Calculated properties

Formula & Symmetry & Case & observed & Method & Remark & Computed band gap [eV] \\
\hline
Al₃GaBP₅ & R3m, no. 160 & on the lattice of GaAl3BAs5 & - & HSE06 & - & 1.53 \\
V₅C₃P₂ & R-3m, no. 166 & on the lattice of Ti5C3P2 & - & r²SCAN & - & 0.00 \\
MnO & Cm & - & MnO (manganosite, Fm-3m): band gap = 3.6 eV & B1WC & - & 1.59 \\
Ti3C2As & P63/mmc & -3% biaxial strain in the (10-10) plane, other dimensions held & - & HSE06 & - & 0.00 \\
Mg4In3Sn & P4/mmm & on the lattice of Mg4In3Ga & - & GGA-PBEsol & - & 0.00 \\
GaMoOF₂ & P4/mmm, no. 123 & - & - & MS0 & - & 0.00 \\
TaP (tantalum phosphide) & I4₁md, no. 109 & -1% uniaxial strain along [001] & unstrained TaP (I41md): band gap = 0 eV (metallic, no gap) & HSE06 & - & 0.00 \\
C18H4Cl4As4S4 & P-1 & at 1 GPa & - & HSE06+D3(BJ) & - & 1.53 \\
Pt₂SnHfS₈ & C2/m, no. 12 & - & - & HSE06 & - & 1.45 \\
Zr2TiPtS8 & P2/m & +3.6% uniaxial strain along [010] & - & HSE06+D3 & - & 1.16 \\
Mg6SnAl & P4/mmm & +0.5% biaxial strain in the (100) plane & - & r²SCAN & - & 0.00 \\
InS & Pnnm & - & band gap = 2.07 eV (orthorhombic, 4.2 K) & GLLB-SC & - & 2.89 \\
GeSiO4 & C2221 & +1.5% biaxial strain in the (010) plane & - & HSE06@PBE & - & 6.31 \\
PdCoB₂ & Pmc2₁, no. 26 & on the lattice of CoNiB2 & - & mBEEF & - & 0.00 \\
Ga2TiO5 & Cmcm & - & - & HSE06 & - & 4.60 \\
Fe2Mn & C2/m & - & - & HSE06 & - & 0.00 \\
NbW₂Se₄Te₂ & P3m1, no. 156 & - & - & HSE06 & - & 0.00 \\
MnRuCoGa & R3m & on the lattice of MnRuIrGa & - & HSE06 & - & 0.00 \\
1T-zirconium ditelluride & P-3m1, no. 164 & +2% uniaxial strain along [11-20] & - & r²SCAN+D3(BJ) & - & 0.00 \\
BaSrTi₂O₆ (BST50) & Pmm2, no. 25 & - & Ba0.5Sr0.5TiO3 (alloy, Pm-3m): optical gap = 3.05 eV (film, spin-coated at 5500 rpm on Si(100), annealed 850 C, reflectance Tauc plot) & evGW0@r²SCAN & - & 4.28 \\
SnSc₆GeS₄ & C2/m, no. 12 & -2% uniaxial strain along [010] & - & HSE06 & - & 0.00 \\
Hg₆Mg₂S₅Se₃ & P3m1, no. 156 & +2.4% biaxial strain in the (11-20) plane & - & GGA-PBEsol & - & 0.00 \\
monoclinic AlNbO4 & C2/m & +3% shear strain between [100] and [010] & - & HSE06 & - & 5.21 \\
Cd₃FeLu₄ & P4/mmm, no. 123 & - & - & GAM & - & 0.00 \\
RuPt2CoGe2 & P-6m2 & - & - & HSE06 & - & 0.00 \\
Sr₅N₂Se₂ & C2/m, no. 12 & -3% biaxial strain in the (001) plane & - & HSE06 & - & 1.58 \\
TiZrSe₂S₂ & P2/m, no. 10 & +1.5% biaxial strain in the (100) plane & - & HSE06+D3 & - & 0.94 \\
VSnTeS2Se & Cm & - & - & HSE06 & - & 0.00 \\
CsCuBr3 & I4/mmm & - & CsCuBr3 (orthorhombic, face-sharing octahedral dimers, C2221): band gap = 1.8 eV (powder, 300 K, diffuse reflectance UV-Vis) & r²SCAN0 & doubtful & 1.28 \\
In5N4P & R3m & - & - & r²SCAN & - & 0.00 \\
NbKN₂ & Fd-3m, no. 227 & on the lattice of KVN2 & - & DD-r²SCANH & - & 3.57 \\
Sn2ZnSSe2 & Cmc21 & - & - & GW (G₀W₀@r²SCAN) & - & 2.04 \\